First-principles data

hexagonal In6Ca2BaO12 in P-6, No. 174 by r²SCAN -> ρ_calc 6.60 g cm⁻³, formation energy ΔE_cp relative to the most competing phases -5 meV atom⁻¹, cohesive energy per atom 4.84 eV per atom
tetragonal AcSi2(105) surface in I4_1/amd, No. 141 by r²SCAN -> surface energy 0.7 J m-2
ThSi2 in I41/amd by GGA-PBEsol -> ρ_calc 7.99 g cm⁻³, formation energy ΔE_cp relative to the most competing phases 9 meV atom⁻¹, electronic DOS g(E_F) 0.74 per eV per atom; vs measured: density = 7.79 g/cm³ (tetragonal)
defect chalcopyrite Al2CdSe4 in I-4, No. 82 by r²SCAN -> incompressibility 39 GPa; vs measured: bulk modulus = 52.1 GPa (tetragonal, chalcopyrite type, 80 K, Birch-Murnaghan fit)
orthorhombic Co6Mn5Si(123) surface in Immm, No. 71 by r²SCAN -> surface energy 2.5 J m-2
Mo3PdPtN in P213, (110) surface by r²SCAN -> E_vac − E_F 4.6 eV
monoclinic Mg6BaSi2(31-1) surface in C2/m, No. 12 by r²SCAN -> E_vac − E_F 3.3 eV
tetragonal Sn2Ti3O10 in P-42_1m, No. 113 by r²SCAN -> E_f -2.7 eV per atom
Tm4Zr3O12 in P-1 by r²SCAN -> incompressibility 179 GPa
beta-MoMgO4 by HSE -> calculated band-gap energy 5.2 eV; vs measured: band gap = 4.97 eV (single crystal, optical absorption edge)
monoclinic Ni2Fe5 in C2/m, No. 12 by r²SCAN -> ρ_calc 8.15 g cm⁻³, formation energy ΔE_cp relative to the most competing phases 48 meV atom⁻¹, cohesive energy per atom 4.68 eV per atom, electronic DOS g(E_F) 0.80 per eV per atom
cubic Ir2Tl2O7 in Fd-3m, No. 227 by r²SCAN -> average volume per atom 12 Å3/atom
orthorhombic CoTmGe(201) surface in Pnma, No. 62, spin polarization neglected by GGA-PBEsol -> E_vac − E_F 3.7 eV
monoclinic GeCN3H6I3 in P2_1/c, No. 14 by r²SCAN+rVV10 -> incompressibility 8 GPa
Gd3LuTa12O36 in Cm by r²SCAN (remark: the magnetic order is undecided) -> total magnetic moment per atom 0.1 Bohr magnetons per atom
orthorhombic ZnTi2N in Cmcm, No. 63, boron at an interstitial site (B_i) by r²SCAN -> binding energy of a single interstitial B atom 0.11 eV, relaxation volume Ω_rel of an interstitial boron atom 5.0 Å3, change in total magnetic moment of the cell on adding one B atom 0.00 Bohr magnetons
tetragonal Ir5FeMg2B2 in P4/mbm, No. 127 by r²SCAN -> average volume per atom 13 Å3/atom
orthorhombic GaCoLu in Pnma, No. 62 by r²SCAN+rVV10 -> average volume per atom 17 Å3/atom
Ag2Al2Te3Se in C2 by G₀W₀@r²SCAN (with r²SCAN's spin-orbit coupling added) -> calculated G0W0+SOC direct band gap 2.17 eV, calculated ΔE_g (direct minus fundamental, SOC-corrected G0W0) 0.00 eV
Ni5Ir6 in P-1 by r²SCAN -> particle elongation (Gibbs–Wulff construction) 1.033, flatness of the equilibrium crystal shape 1.03, weighted surface energy of the Wulff shape 2.42 J m-2, 5 nm particle formation energy 0.258 eV per atom, degree of sphericity of the equilibrium crystal habit 0.92
tetragonal NiCo14 in P4_2/mnm, No. 136, bromine at an interstitial site (Br_i) by r²SCAN -> change in total magnetic moment of the cell on adding one Br atom -0.50 Bohr magnetons
TlTi2C MAX phase by r²SCAN -> average volume per atom 15 Å3/atom
monoclinic Mo3ScZnO8(010) surface in Cc, No. 9 by r²SCAN+U -> H adsorption energy at an anion site -0.61 eV
monoclinic HgAg2GeTe3S in Cm, No. 8 by G0W0 with spin-orbit coupling -> calculated band-gap energy 0.6 eV
tetragonal Ag2SrGeSe4(123) surface in I-4, No. 82 by r²SCAN (remark: perhaps lowered by a distortion) -> surface energy 0.3 J m-2
tetragonal AgCsO in I4/mmm, No. 139 by r²SCAN -> incompressibility 25 GPa
SrMg8Hg7Zn16S32 in P-42m by r²SCANh -> calculated band-gap energy 2.7 eV
RhZr32Te31 in Cm, no spin by r²SCAN -> calculated band-gap energy 0.0 eV
alumotantite (TaAlO4) by HSE -> calculated band-gap energy 5.0 eV
orthorhombic IrS2 in Pnma, No. 62 by the study of doping limits (r²SCAN, against HSE06's band edges) -> E_CBM − E_pin for n-type doping -0.52 eV, p-type doping limit relative to the valence band maximum -0.81 eV
monoclinic Hg2MgTe3 in Cc, No. 9, zinc at an interstitial site (Zn_i) by the study of a defect (r²SCAN+rVV10, against HSE06's band edges) -> ΔH_f of the defect at E_F = E_VBM + E_g/2 in its most favorable growth limit 1.08 eV, ΔE_f of the interstitial (E_F at mid-gap, μ of the pure element) 0.33 eV
rhombohedral Ru3CoLu2 in R-3m, No. 166 by r²SCAN -> total magnetic moment per atom 0.1 Bohr magnetons per atom